Computed values

Compound  Space group  Case  Method  Remark  Result  experiment
Al₃Ru₈Ti₅  P2/m, monoclinic  neutral Ru on the Al site (site 1 of 2), 32-atom cell, from the pure elements  DFT-HSE06  doubtful: it includes the strain energy of another functional's geometry  ΔE_f 2.90 eV  -
CaP₂O₄H₄  C2/c, monoclinic  neutral H vacancy (site 1 of 2), 66-atom cell  r2SCAN+rVV10  -  total magnetization of the cell 1 Bohr magnetons; largest local spin magnetic moment μ_spin 0.125 Bohr magnetons  -
In3BiTe4  I4/mmm  neutral Bi vacancy, 32-atom cell  vdW-DF2  -  average DOS within approximately ±0.4 eV of the Fermi level 0.486 states/eV per atom  -
WNbTi₈N₁₀  Cmmm, orthorhombic  -  DFT-PBEsol  -  formation energy per atom -1.65 eV atom⁻¹  -
KBr₂(010)  C2/m, monoclinic  4.9 Å film  DFT-HSE06  -  calculated min. direct gap 3.523 eV  -
GaOs₂Co₂  Cm, monoclinic  -  DFT-PBEsol  -  mean nearest-neighbour (NN) distance of osmium for a coordination number of 12 2.598 angstrom; mean nearest-neighbour (NN) distance of cobalt for a coordination number of 12 2.587 angstrom  -
Al₂Ta₃C  P4₁32, cubic  Pb-on-Al substitution, 1 in 8  DFT-r2SCAN  -  lattice constant a 7.100 angstrom; average distance from the dopant site to its 12 nearest neighbors 2.945 angstrom; ΔV_atom/V_atom 1.746 %  -
Ti4ZnInO2  P-6m2  neutral Ti vacancy (site 2 of 2), 32-atom cell  DFT-r2SCAN  -  average DOS within approximately ±0.4 eV of the Fermi level 0.595 states/eV per atom  -
U2N2Te  I4/mmm  (101) surface, 11.0 Å film  DFT-r2SCAN  -  workfunction 2.27 eV  -
Al₃Cu₂NiZr₃  P31m, trigonal  Ag-on-Cu substitution, 1 in 6  mBEEF  -  average DOS within approximately ±0.4 eV of the Fermi level 0.553 states/eV per atom  -
NiMoAs(101̄0)  P6̄2m, hexagonal  20.6 Å film  r2SCAN+rVV10  -  average DOS within approximately ±0.2 eV of the Fermi level 0.708 states/eV per atom  -
Sb₂SSe₂  R3m, rhombohedral  -  PET-OMat-S+D3(BJ) (machine-learned potential)  -  elastic stiffness constant C44 20.04 GPa; Voigt-Reuss-Hill Poisson ratio ν_VRH 0.298  -
In₄Rh  P4/mmm, tetragonal  -  DFT (LDA)  without LO-TO splitting  highest phonon wavenumber at q = 0 (without LO–TO splitting) 195 cm-1  -
CuCs₂As  Cmcm, orthorhombic  -  DFT-HSE06  -  formation energy per atom -0.39 eV atom⁻¹  -
Pt₃Sb₂(010)  Ibam, orthorhombic  11.0 Å film  r2SCAN+D3(BJ)  -  surface energy per unit area 1.07 J/m2  -
SrMg2InSn  I4mm  -  PET-MAD-S 1.6 (machine-learned potential)  -  lowest optical phonon frequency at Γ (imaginary shown as negative) 67.98 cm-1  -
NiRh₅Mg₂B₂  P4/mbm, tetragonal  neutral H at an interstitial site, 40-atom cell  DFT-r2SCAN  -  max. displacement of host atoms 0.217 angstrom  -
GaMn₂Mo(110)  Fm3̄m, cubic  4.1 Å film  r2SCAN+SOC  doubtful  workfunction 4.32 eV  -
ScTeI  Pmmn, orthorhombic  -  HSE06+D3  -  average volume per atom 34.7 Å^3/atom  -
SnAg₂Ba₅  Fmmm, orthorhombic  Zn-on-Ag substitution, 1 in 8  DFT-r2SCAN  -  ΔE_sub 0.19 eV  -
Sc₂YN₃(100)  Pmmn, orthorhombic  9.7 Å film  DFT-r2SCAN  -  mean nearest-neighbour (NN) spacing 2.120 angstrom; distance between the top and bottom atomic planes of the slab 8.374 angstrom; minimum distance between any two atoms 2.041 angstrom  -
Sc₂YO₄  Cmcm, orthorhombic  neutral O self-interstitial, 42-atom cell  DFT-PBEsol  -  average DOS within approximately ±0.4 eV of the Fermi level 0.137 states/eV per atom  -
SnGaAgS₄  I4̄, tetragonal  -  DFT-r2SCAN  -  lattice constant a 5.775 angstrom; c-axis length 10.19 angstrom  -
YBiO3  R3c  -  PBE0  -  calculated width of the largest electronic gap close to E_F 5.161 eV; calculated energy separation between the highest filled and lowest empty states 5.161 eV  YBiO3 (defective fluorite-type cubic, Fm-3m): smallest direct gap = 3.6 eV (film, spectroscopic ellipsometry and optical transmission)